Computed values

| Compound | Space group | Case | Method | Result | measured |
|---|---|---|---|---|---|
| Na3In2GaO6 | P-31m, no. 162 | +1% uniaxial strain along [0001] | r2SCAN meta-GGA | volume 12.0 Å³/atom | - |
| Cs2AgAs | Cmcm | +4.5% biaxial strain in the (001) plane, other dimensions held | MGGAC | theoretical band gap 1.56 eV | - |
| SiC | P3m1 | - | HSE06 hybrid DFT | volume 10.3 Å³/atom | SiC (27-layer polytype, R3m): volume = 10.34 Å³/atom (diffraction) |
| In3GaP3As | Cm | - | evGW@r²SCAN | theoretical Eg (direct) 1.233 eV | - |
| TiMnSb | P4/nmm, no. 129 | - | HISS+SOC | minimum optical phonon frequency ω_min at the Γ point (imaginary modes negative) 122.9 cm^-1 | - |
| Cd4HgS3Te2 | R3m | - | PET-OMat-S (machine-learned potential) | bulk modulus B0 42 GPa | - |
| Y2ZrN3 | P-3m1 | - | r2SCAN meta-GGA | volume 13.6 Å³/atom | - |
| TlMgZnBO3Br2 | R3, no. 146 | - | mBEEF | direction-averaged hole mass mh (harmonic mean) 2.970 m_0 | - |
| InGeSbI6 | P312, no. 149 | - | r²SCAN+SOC | conduction-band effective mass 0.46 m_0 | - |
| Ca2Cu3Sb | R-3m, no. 166 | - | r2SCAN meta-GGA | ρ(300 K) 33.4 μΩ·cm | - |
| LaNi2Si | Pmmn, no. 59 | - | DFT (PBEsol) | minimum optical phonon frequency ω_min at the Γ point (imaginary modes negative) 69.11 cm^-1 | - |
| Nb4CuGa | I422 | - | DFT (PBEsol) | minimum optical phonon frequency ω_min at the Γ point (imaginary modes negative) 109.2 cm^-1 | - |
| V4NiPd | P2/m, no. 10 | - | DFT (PBEsol) | volume 12.7 Å³/atom | - |
| BaCaTi2O6 | R3 | - | DFT (PBEsol) | average high-frequency dielectric constant 4.893; zero-frequency electronic refractive index (directional average) 2.212; birefringence Δn (ne − no) -0.222 | - |
| MgHg2ZnTe4 | R3m, no. 160 | - | r²SCAN+D3(BJ)-ATM | volume 32.8 Å³/atom | - |
| Mg2Zn4Se3Te3 | P3m1, no. 156 | on the lattice of Cd2Zn4Se3Te3 | PBE0 | theoretical band gap 2.19 eV | - |